1. Al2Co4NiCr [R-3m]: DFT (r2SCAN) polycrystalline shear wave velocity 3.664 km/s, Debye temperature from elastic constants 543.2 K
2. Ga2Co2Ge [P-3m1], biaxial ε_∥ = -2%, (0001) plane: DFT (r2SCAN) lattice constant a 3.873 Å, c lattice constant 4.979 Å, ρ 8.472 g cm⁻³, average distance from each atom to its closest neighbor 2.388 Å, d_min(Ge–first shell) 2.342 Å, largest Ge–ligand distance in the first coordination shell 2.342 Å
3. GaAu3Ca [I4mm]: MACE-MPA-0 (machine-learned potential) heat of formation -0.52 eV/atom
4. CuTa2O6 [P-421m]: PBEsol+SOC (remark: doubtful: it includes the strain energy of another functional's geometry) energy relative to the ordered P42/mnm structure 6.503 meV per atom
5. PtPd4Te [C2/m]: DFT (PBEsol) mean atomic volume 15.6 A^3/atom
6. Au3CuNi2Pt6Ir4 [P1]: PBEsol+DMFT calculated band gap E_g 0.00 eV
7. VKN2 [Fd-3m]: DD-r2SCANH calculated band gap E_g 1.01 eV
8. ordered Ga0.5Al0.5Se [P-6m2], biaxial ε_∥ = -1%, (0001) plane: DD-r2SCANH calculated band gap E_g 2.35 eV
9. NbPt3S8 [P-3m1], +3.6% biaxial strain in the (0001) plane: rev-vdW-DF2 calculated band gap E_g 0.00 eV
10. Bi3SbTe6 [R-3m], at 4 gigapascals: hybrid DFT (HSE06) calculated smallest valence-to-conduction band gap at the same k-point 0.455 eV
11. Hg4MgSe2Te3 [I-4m2]: SevenNet-l3i5 (machine-learned potential) (remark: without LO-TO splitting) highest phonon wavenumber at q = 0 (without LO–TO splitting) 242 cm⁻¹
12. cesium hexafluoroiridate(IV) [Fm-3m], biaxial ε_∥ = +3%, (111) plane: CHGNet 0.3.0 (machine-learned potential) energy difference ΔE with respect to the unstrained lattice 1.745 meV per atom, avg. in-plane stress (+ = tension) 0.405 GPa
13. Sn2SeTe [Cm]: r2SCAN+rVV10 lattice constant a 11.96 Å, lattice parameter b 4.323 Å, c lattice constant 4.635 Å, ρ 6.152 g cm⁻³, average distance from each atom to its closest neighbor 2.801 Å, lattice angle β of the conventional cell 91.66 °
14. TiPtNi2Si4 [Pm], -1% uniaxial strain along [001]: DFT (PBEsol) mean atomic volume 13.5 A^3/atom
15. Cu8Fe [I4/mmm]: DFT (r2SCAN) average DOS within approximately ±0.2 eV of the Fermi level 0.534 states/eV per atom, spin polarisation of the electronic states near the Fermi level -48.58 %, maximum local spin moment 2.951 μ_B
16. V3Mo13 [Amm2]: DFT (r2SCAN) lattice constant a 8.791 Å, lattice parameter b 6.241 Å, c lattice constant 8.849 Å, ρ 9.578 g cm⁻³, average distance from each atom to its closest neighbor 2.680 Å
17. CuPdZr2 [P4/mmm], uniaxially strained by -1% along [110]: DFT (r2SCAN) calculated band gap E_g 0.00 eV
18. ZrMnY2S6 [R3], biaxial ε_∥ = -0.8%, (10-10) plane: DFT (r2SCAN) maximum local spin moment 4.400 μ_B, energy difference ΔE with respect to the unstrained lattice 0.954 meV per atom, avg. in-plane stress (+ = tension) -0.793 GPa
19. NiCuDyGe2 [I-4m2]: MS0 calculated band gap E_g 0.00 eV
20. LaYAg3Zn [Cm], +1% biaxial strain in the (100) plane: SevenNet-l3i5 (machine-learned potential) energy difference ΔE with respect to the unstrained lattice 0.868 meV per atom, avg. in-plane stress (+ = tension) 0.584 GPa
21. Co2Ta3 [I4/mmm]: hybrid DFT (HSE06) calculated band gap E_g 0.00 eV
22. Zn2GeVAs4 [I-42m]: MACE-MPA-0 (machine-learned potential) (remark: not the ground state) elastic constant C44 21.54 GPa, Poisson's ratio (Voigt–Reuss–Hill average) 0.352, longitudinal sound speed in the polycrystalline material 4.137 km/s, polycrystalline shear wave velocity 1.976 km/s, Debye temperature from elastic constants 231.6 K
23. Cu2GeS3 [Imm2]: DFT (PBEsol) heat of formation -0.37 eV/atom; vs experiment: Cu2GeS3 (Cc): formation enthalpy -214 kJ/mol (by electromotive force measurements)
24. ordered SnTe0.2Se0.8 [C2/m], at 3 gigapascals: DFT (r2SCAN) lattice constant a 14.01 Å, lattice parameter b 4.235 Å, c lattice constant 10.35 Å, ρ 6.436 g cm⁻³, average distance from each atom to its closest neighbor 2.945 Å
25. Ga2Co2Yb [I4/mmm], biaxial ε_∥ = -2%, (001) plane: DFT-LDA mean atomic volume 14.9 A^3/atom
26. VRbCl6 [C2/m]: hybrid DFT (HSE06) calculated smallest valence-to-conduction band gap at the same k-point 2.096 eV
27. chalcopyrite zinc silicon arsenide [I-42d], uniaxially strained by +1.2% along [001]: B3LYP calculated band gap E_g 2.28 eV; vs experiment: unstrained ZnSiAs2 (I-42d): band gap 1.75 eV
28. simple cubic silicon, biaxial ε_∥ = +1.5%, (001) plane: GFN1-xTB (tight binding) mean atomic volume 17.8 A^3/atom; vs experiment: unstrained Si (Fd-3m): volume 20.02 Å³/atom (298 K, diffraction)
29. ZnHgMg2Se3S [Cm], at 4.5 gigapascals: mBEEF calculated smallest valence-to-conduction band gap at the same k-point 2.060 eV
30. gallium(III) sulfide [Cm]: GLLB-SC calculated band gap E_g 2.99 eV; vs experiment: Ga2S3 (monoclinic, Cc): band gap 3.05 eV (single crystal, 300 K, thermoreflectance)
31. FeCl2F6 [R-3]: rev-vdW-DF2 average DOS within approximately ±0.2 eV of the Fermi level 0.575 states/eV per atom, spin polarisation of the electronic states near the Fermi level 97.03 %, maximum local spin moment 2.242 μ_B
32. BaYMn4P4 [P4/mmm], at 3 GPa: DFT-LDA average DOS within approximately ±0.2 eV of the Fermi level 0.887 states/eV per atom, spin polarisation of the electronic states near the Fermi level -13.92 %, maximum local spin moment 0.364 μ_B